Computed values

Formula; Space group; Case; Functional; Remark; Result; measured
hafnium niobium tungsten carbide Hf2Nb2WC5; R3m; -; DFT (PBEsol); without LO-TO splitting; top zone-centre optical mode 682 1/cm; -
tantalum vanadium niobium silicide TaV2Nb2Si10; I4/mmm; at 2.5 GPa; DFT (PBEsol); -; volume per atom 13.5 Å³/atom; -
Zr3Ir2Cu; Cmmm; -4.5% uniaxial strain along [001], other dimensions held; WC; -; average DOS within approximately ±0.2 eV of the Fermi level 0.699 states/eV per atom; -
iron manganese telluride FeMn2Te4; C2/m; -; DFT (PBEsol); -; formation energy per atom -0.11 eV/atom; -
Mg3BN3; P63/mmc; -; DFT (r2SCAN); -; volume per atom 12.3 Å³/atom; volume 12.46 Å³/atom (diffraction)
manganese vanadium selenide MnVSe3; P21/m; -; rVV10; -; "average DOS within approximately ±0.2 eV of the Fermi level 0.560 states/eV per atom; maximum site-projected spin moment 3.042 μB"; -
GeSi6C; Amm2; -; DFT (PBEsol); -; average DOS within approximately ±0.2 eV of the Fermi level 0.129 states/eV per atom; -
CsCl-type tin telluride; -; at 4 GPa; HSEsol; -; "average DOS within approximately ±0.2 eV of the Fermi level 0.570 states/eV per atom; mean magnitude of the group velocity on the Fermi surface 10.03 10⁵ m/s"; -